Calculated properties

neodymium zirconium oxide Nd2Zr2O7 in Fd-3m, cubic / revPBE / E_form -3.3 eV per atom [measured: formation enthalpy -3.8835 eV/atom (298 K)]
cubic ZnTe / r2SCAN / atomization energy per atom 2.43 eV per atom [measured: cohesive energy 2.28 eV per atom (printed per chemical bond, four bonds per atom pair)]
alpha-MnS in Fm-3m / PBEsol (remark: in its own antiferromagnetic order) / net magnetization 0.0 μ_B/atom
sodium indium oxide NaInO2 in R-3m, rhombohedral / rev-vdW-DF2 / E_form -1.8 eV per atom
rocksalt LaSe / vdW-DF-cx / unit-cell parameter a 6.036 Å [measured: a = 6.063 Å (X-ray diffraction)]
cesium mercury tin sulfide Cs2HgSn3S8 in P212121, orthorhombic / PBE / average volume per atom 35 Å^3/atom [measured: volume 30.25 Å³/atom (293 K, diffraction)]
C40 CrSi2 in P6222 / revPBE+D3 / average volume per atom 11 Å^3/atom [measured: volume 12.02 Å³/atom (diffraction)]
orthorhombic perovskite ScNdO3 / BLYP / static εr 29 [measured: static permittivity 27 (polycrystal, 298 K)]